formula & space group & method & average volume per atom [Å3/atom] & measured \\
\hline
Li3NbO4 & C2/m & r2SCAN & 10.7 & Li3NbO4 (I23): volume = 9.36 Å³/atom (diffraction) \\